Relaxed structures from a DFT study of interstitial C in HfO2 (P21/c); neutral

They can include metastable forms, forms that only their symmetry keeps from distorting, and reference structures, such as a clean host or a free molecule. Many lattices were held, and may come from another functional.

A supercell with the defect (1 C, 24 Hf and 48 O atoms), relaxed in r2SCAN:
73
Lattice="5.95 -5.1583 -5.2013 5.95 5.1583 -5.2013 9.3195 0 5.1823" pbc="T T T"
Hf 12.794 0.211 -8.863
O 11.241 1.351 -7.902
O 11.743 -1.308 -7.688
O 8.503 1.026 -7.101
O 13.536 0.863 -6.98
Hf 15.247 -0.217 -6.719
Hf 10.158 -0.102 -6.648
Hf 7.272 2.387 -6.252
O 14.093 -1.741 -6.046
O 8.984 3.487 -5.99
O 8.763 -1.582 -5.869
O 15.886 1.251 -5.326
O 10.889 1.353 -5.311
O 6.083 -1.309 -5.086
O 11.289 -1.278 -5.115
O 16.372 -1.258 -5.092
C 8.602 -0.365 -5.065
O 6.165 3.93 -5.084
O 8.012 -3.44 -4.4
O 13.138 1.725 -4.403
O 7.896 1.948 -4.268
Hf 9.811 -2.471 -4.104
Hf 14.795 -2.357 -4.137
Hf 9.708 2.822 -4.12
Hf 14.842 2.775 -4.132
Hf 6.853 0.21 -3.778
Hf 11.922 0.233 -3.722
Hf 17.025 0.213 -3.682
O 8.582 -0.915 -3.489
O 13.628 -0.863 -3.44
O 8.608 4.382 -3.415
O 18.689 -0.923 -3.319
O 10.391 -3.855 -2.715
O 10.335 1.312 -2.738
O 15.453 1.313 -2.729
O 5.244 1.354 -2.717
O 5.766 -1.304 -2.505
O 10.849 -1.34 -2.517
O 15.923 -1.339 -2.485
O 10.872 3.816 -2.5
O 12.682 -4.293 -1.829
O 7.582 0.815 -1.828
O 2.497 0.938 -1.797
O 12.648 0.87 -1.833
Hf 4.213 -0.198 -1.534
Hf 9.322 -0.187 -1.514
Hf 14.36 -0.213 -1.536
Hf 11.504 -2.802 -1.098
Hf 16.461 -2.848 -1.09
Hf 6.446 -2.75 -1.103
Hf 6.426 2.357 -1.145
Hf 11.497 2.362 -1.091
O 8.178 -1.716 -0.849
O 13.167 -1.699 -0.825
O 13.182 3.459 -0.794
O 15.01 1.247 -0.154
O 14.987 -3.93 -0.117
O 9.927 1.248 -0.121
O 4.831 1.276 -0.132
O 5.362 -1.207 0.086
O 10.449 -1.241 0.106
O 12.253 -3.497 0.736
O 7.145 1.706 0.766
O 12.242 1.695 0.775
Hf 13.913 -2.365 1.088
Hf 13.945 2.814 1.099
Hf 6.017 0.192 1.5
Hf 11.065 0.229 1.514
O 7.708 -0.882 1.778
O 12.746 -0.878 1.804
O 9.471 1.317 2.473
O 10.001 -1.33 2.716
Hf 8.415 -0.242 3.674

A supercell with the defect (1 C, 48 Hf and 96 O atoms), relaxed in r2SCAN:
145
Lattice="-4.2297 10.3166 -5.1886 -4.2297 -10.3166 -5.1886 -6.8102 0 10.3962" pbc="T T T"
Hf -7.567 0.204 -8.853
O -8.639 -1.324 -7.665
O -6.846 -4.301 -6.967
O -6.825 0.876 -6.977
Hf -10.192 -0.192 -6.698
Hf -8.005 -2.789 -6.257
Hf -8.003 2.38 -6.261
O -6.285 -1.728 -5.995
O -6.289 3.445 -5.959
O -4.526 -9.113 -5.284
O -4.476 -3.922 -5.318
O -9.562 1.262 -5.29
O -4.476 1.257 -5.294
O -4.471 6.406 -5.292
O -9.054 -1.238 -5.065
O -7.264 -3.439 -4.373
O -7.263 1.722 -4.366
O -7.256 6.867 -4.395
Hf -5.593 -7.525 -4.079
Hf -5.536 -2.383 -4.096
Hf -10.623 -2.347 -4.086
Hf -5.548 2.796 -4.095
Hf -5.552 7.949 -4.105
Hf -3.257 -4.99 -3.763
Hf -8.44 -4.936 -3.665
Hf -8.424 0.222 -3.661
Hf -3.346 0.218 -3.67
Hf -8.418 5.372 -3.67
Hf -3.344 5.379 -3.666
O -6.742 -6.024 -3.391
O -6.711 -0.866 -3.396
O -11.813 -0.846 -3.378
O -6.71 4.305 -3.387
O -4.902 -8.991 -2.699
O -9.996 -3.822 -2.688
O -4.914 -3.836 -2.711
O -10.001 1.337 -2.69
O -4.915 1.327 -2.697
O -4.913 6.495 -2.697
O -4.424 -6.494 -2.482
O -9.51 -1.318 -2.465
O -4.403 -1.333 -2.488
O -9.469 3.832 -2.474
O -4.419 3.832 -2.478
O -7.692 -4.289 -1.787
O -2.588 -4.336 -1.808
O -2.632 0.836 -1.765
O -12.775 0.933 -1.783
O -7.697 0.858 -1.768
O -7.684 6.034 -1.776
Hf -5.961 -5.36 -1.525
Hf -11.079 -0.206 -1.503
Hf -5.973 -0.221 -1.511
Hf -5.978 4.948 -1.501
Hf -8.858 -2.795 -1.072
Hf -3.762 -2.834 -1.116
Hf -8.864 2.373 -1.078
Hf -3.793 2.36 -1.074
Hf -8.815 7.565 -1.067
O -7.149 -6.852 -0.784
O -2.047 -1.758 -0.83
O -12.247 -1.701 -0.786
O -7.148 -1.713 -0.799
O -7.155 3.445 -0.795
O -2.095 3.428 -0.82
O -7.117 8.627 -0.782
O -10.429 -3.897 -0.1
O -5.331 -3.907 -0.11
O -5.365 1.245 -0.097
O -10.451 1.266 -0.099
O -5.337 6.418 -0.097
O -10.325 6.498 -0.091
O -9.932 -6.396 0.123
O -4.84 -6.401 0.118
O -4.835 -1.256 0.105
O -9.934 -1.241 0.129
O -9.984 3.893 0.121
O -4.857 3.91 0.12
O -8.117 -8.596 0.809
O -8.106 -3.454 0.796
O -13.213 -3.435 0.827
O -13.198 1.686 0.779
O -8.148 1.73 0.832
O -3.069 1.718 0.813
O -8.084 6.887 0.836
Hf -6.409 -7.499 1.102
Hf -11.496 -2.368 1.102
Hf -6.394 -2.362 1.073
Hf -6.415 2.794 1.094
Hf -11.443 2.71 1.16
Hf -9.29 -4.937 1.521
Hf -9.266 0.193 1.537
Hf -4.211 0.209 1.52
Hf -9.29 5.389 1.52
O -12.663 -0.865 1.818
O -7.562 -0.861 1.798
O -2.485 -0.859 1.785
O -7.582 4.305 1.795
O -7.592 -6.04 1.859
O -12.681 4.13 1.907
O -10.858 -3.839 2.496
O -5.742 -3.803 2.489
O -10.844 1.309 2.518
O -5.771 1.334 2.501
O -10.876 6.465 2.486
O -10.377 -6.502 2.73
O -10.361 -1.33 2.732
O -5.263 -1.315 2.711
O -10.34 3.813 2.728
O -5.283 3.835 2.716
O -10.363 8.98 2.721
O -8.52 -4.201 3.343
O -8.552 0.849 3.434
O -3.457 0.872 3.404
O -8.563 6.022 3.413
Hf -11.946 -5.38 3.699
Hf -6.772 -5.252 3.702
Hf -11.938 -0.224 3.71
Hf -6.821 -0.206 3.698
Hf -11.916 4.932 3.72
Hf -6.839 4.952 3.683
Hf -9.875 -8.029 4.124
Hf -9.708 2.363 4.147
Hf -4.622 2.375 4.12
Hf -9.725 7.525 4.129
Hf -9.729 -2.77 4.15
O -7.986 -1.72 4.392
O -8.001 3.444 4.397
O -8.261 -6.709 4.463
C -8.444 -5.487 5.08
O -6.2 1.275 5.099
O -10.9 -6.488 5.323
O -10.81 -1.231 5.314
O -5.684 -1.207 5.307
O -10.787 3.91 5.326
O -10.793 9.054 5.323
O -8.995 1.746 6.035
O -9.075 -3.244 6.123
Hf -7.272 -2.351 6.285
Hf -7.27 2.808 6.282
Hf -5.061 0.235 6.714
O -8.403 -0.791 6.968
O -8.437 4.313 6.986
O -6.659 1.316 7.694
Hf -7.733 -0.247 8.875

A supercell with the defect (1 C, 24 Hf and 48 O atoms), relaxed in HSE06:
73
Lattice="5.9533 -5.1465 -5.1997 5.9533 5.1465 -5.1997 9.3196 0 5.1751" pbc="T T T"
Hf 12.795 0.21 -8.852
O 11.247 1.347 -7.895
O 11.736 -1.301 -7.681
O 8.503 1.031 -7.102
O 13.546 0.871 -6.988
Hf 15.249 -0.216 -6.72
Hf 10.14 -0.103 -6.628
Hf 7.275 2.382 -6.245
O 14.091 -1.729 -6.035
O 8.981 3.486 -5.978
O 8.767 -1.581 -5.848
O 10.895 1.348 -5.305
O 15.899 1.251 -5.329
O 6.082 -1.304 -5.086
O 11.291 -1.283 -5.111
O 16.366 -1.256 -5.09
O 6.155 3.922 -5.078
C 8.618 -0.377 -5.014
O 8.018 -3.439 -4.401
O 13.147 1.708 -4.418
O 7.894 1.949 -4.271
Hf 9.818 -2.476 -4.111
Hf 14.795 -2.352 -4.139
Hf 9.706 2.817 -4.12
Hf 14.843 2.767 -4.138
Hf 6.848 0.217 -3.781
Hf 11.923 0.232 -3.72
Hf 17.03 0.213 -3.68
O 8.588 -0.897 -3.527
O 13.619 -0.875 -3.428
O 8.602 4.365 -3.403
O 18.68 -0.931 -3.303
O 10.403 -3.85 -2.717
O 10.342 1.308 -2.737
O 15.459 1.308 -2.735
O 5.247 1.353 -2.715
O 5.76 -1.3 -2.506
O 10.832 -1.338 -2.518
O 15.916 -1.336 -2.487
O 10.866 3.809 -2.498
O 12.694 -4.269 -1.844
O 7.588 0.817 -1.843
O 2.501 0.94 -1.802
O 12.655 0.88 -1.847
Hf 4.212 -0.201 -1.536
Hf 9.322 -0.181 -1.515
Hf 14.36 -0.212 -1.541
Hf 11.508 -2.796 -1.097
Hf 16.471 -2.839 -1.09
Hf 6.443 -2.746 -1.102
Hf 6.428 2.352 -1.145
Hf 11.5 2.358 -1.089
O 8.172 -1.704 -0.852
O 13.159 -1.682 -0.813
O 13.171 3.467 -0.781
O 15.013 1.248 -0.161
O 14.997 -3.917 -0.12
O 9.934 1.244 -0.124
O 4.839 1.271 -0.132
O 5.353 -1.208 0.086
O 10.44 -1.239 0.105
O 12.262 -3.5 0.723
O 7.154 1.687 0.751
O 12.247 1.683 0.764
Hf 13.914 -2.361 1.082
Hf 13.94 2.813 1.097
Hf 6.019 0.188 1.501
Hf 11.067 0.226 1.514
O 7.699 -0.895 1.787
O 12.741 -0.886 1.811
O 9.479 1.312 2.47
O 9.992 -1.326 2.714
Hf 8.414 -0.24 3.67

A supercell with the defect (1 C, 24 Hf and 48 O atoms), relaxed in PBEsol:
73
Lattice="5.9388 -5.1564 -5.1834 5.9388 5.1564 -5.1834 9.2859 0 5.1461" pbc="T T T"
Hf 12.759 0.218 -8.832
O 11.208 1.352 -7.867
O 11.714 -1.305 -7.671
O 8.476 1.008 -7.054
O 13.495 0.844 -6.945
Hf 15.216 -0.222 -6.707
Hf 10.131 -0.113 -6.613
Hf 7.247 2.378 -6.228
O 14.073 -1.76 -6.051
O 8.963 3.471 -5.984
O 8.74 -1.58 -5.834
O 15.84 1.249 -5.31
O 10.857 1.353 -5.292
O 6.085 -1.297 -5.077
O 11.292 -1.287 -5.119
O 16.336 -1.254 -5.094
O 6.155 3.934 -5.073
C 8.625 -0.385 -4.962
O 7.992 -3.43 -4.376
O 13.093 1.741 -4.382
O 7.864 1.957 -4.242
Hf 9.801 -2.464 -4.11
Hf 14.76 -2.348 -4.134
Hf 9.683 2.823 -4.112
Hf 14.806 2.78 -4.131
Hf 6.814 0.225 -3.758
Hf 11.878 0.236 -3.72
Hf 16.972 0.219 -3.68
O 8.525 -0.926 -3.495
O 13.596 -0.845 -3.455
O 8.59 4.393 -3.422
O 18.634 -0.914 -3.324
O 10.358 -3.85 -2.706
O 10.293 1.311 -2.729
O 15.404 1.316 -2.724
O 5.222 1.358 -2.702
O 5.75 -1.304 -2.506
O 10.813 -1.335 -2.535
O 15.882 -1.34 -2.501
O 10.846 3.812 -2.51
O 12.637 -4.306 -1.821
O 7.553 0.796 -1.816
O 2.487 0.929 -1.779
O 12.599 0.852 -1.827
Hf 4.202 -0.207 -1.529
Hf 9.299 -0.192 -1.512
Hf 14.322 -0.216 -1.548
Hf 6.421 -2.755 -1.106
Hf 11.463 -2.806 -1.106
Hf 16.411 -2.847 -1.098
Hf 6.406 2.354 -1.147
Hf 11.455 2.356 -1.099
O 8.162 -1.733 -0.869
O 13.138 -1.714 -0.851
O 13.147 3.445 -0.819
O 14.949 1.25 -0.164
O 14.936 -3.925 -0.123
O 9.89 1.244 -0.121
O 4.819 1.265 -0.128
O 5.345 -1.211 0.072
O 10.423 -1.237 0.082
O 12.208 -3.479 0.733
O 7.117 1.721 0.769
O 12.195 1.711 0.77
Hf 13.876 -2.357 1.065
Hf 13.903 2.824 1.076
Hf 5.988 0.197 1.485
Hf 11.022 0.236 1.496
O 7.689 -0.865 1.745
O 12.71 -0.863 1.766
O 9.431 1.319 2.459
O 9.972 -1.332 2.682
Hf 8.39 -0.243 3.645
